DFT results

- BAl₂P₂As (space group I4̄m2, no. 119): PBEsol ΔH_f -0.22 eV atom⁻¹
- wurtzite ZnS, +1% strain applied along the [0001] axis: PW91 strain energy 0.698 meV/atom, uniaxial stress (tension positive) 1.122 GPa
- blue gold (AuIn₂), pressure: 2 GPa: WC atomic volume 23.1 A^3/atom; vs expt.: AuIn2 (Fm-3m) at ambient pressure: volume 22.91 Å³/atom (diffraction)
- WP (space group P63/mmc): r²SCAN calculated band-gap energy 0.00 eV; vs expt.: WP (B31, Pnma): band gap 0 eV (a metal, no gap)
- KAs4O6Br (space group P6/mmm): PET-OMAD-S (machine-learned potential) atomic volume 18.3 A^3/atom; vs expt.: volume 17.91 Å³/atom (diffraction)
- C15 CaNi2 (space group Fd-3m): PBEsol (remark: without LO-TO splitting) highest Γ-point phonon frequency 247 1/cm
- VCoSi (space group F4̄3m, no. 216): r²SCAN ΔH_f -0.54 eV atom⁻¹
- W (space group P6/mmm): r²SCAN basal-plane resistivity scaling figure of merit (ρ_0λ) 7.524 10⁻¹⁶ Ω m², ρ_0 × λ (∥ c) 3.787 10⁻¹⁶ Ω m²
- cubic HgTe (space group F4̄3m, no. 216): PBE+D3 calculated band-gap energy 0.00 eV; vs expt.: band gap 0.0 eV (300 K)
- YTaO₄ (space group I4₁/amd, no. 141): PBE calculated band-gap energy 4.45 eV; vs expt.: YTaO4 (phase not stated): optical gap 5.0 eV (luminescence excitation spectrum)
- NaFeAs (space group P4/nmm, no. 129): PET-OMAD-S (machine-learned potential) modulus of rigidity (Hill average) 30.89 GPa, isotropic Young's modulus in the Voigt–Reuss–Hill (VRH) scheme 76.44 GPa, c11 110.8 GPa, c12 28.53 GPa, c13 30.74 GPa, c33 56.06 GPa
- calcite-type ScBO₃: r²SCAN (remark: doubtful) hole effective mass (harmonic mean over directions) 1.763 m0
- Hg₃Sb₂ (space group P3̄m1, no. 164): r²SCAN+D4 density of electronic states g(E) within roughly 0.2 eV on either side of the Fermi level 0.404 states/eV per atom
- MgGeN2 (space group R-3m), +3% biaxial strain in the (0001) plane, other dimensions held: PET-MAD-S 1.6+D3(BJ) (machine-learned potential) strain energy 30.08 meV/atom, mean biaxial stress (tension positive) 16.13 GPa
- TiAgAl₂ (space group I4̄m2, no. 119): EAM (force field) lowest ω_opt(Γ) (< 0 if imaginary) 136.8 1/cm
- InAlP2 (space group P3m1), +1.6% biaxial strain in the (0001) plane: PBEsol conduction-band effective mass 0.19 m0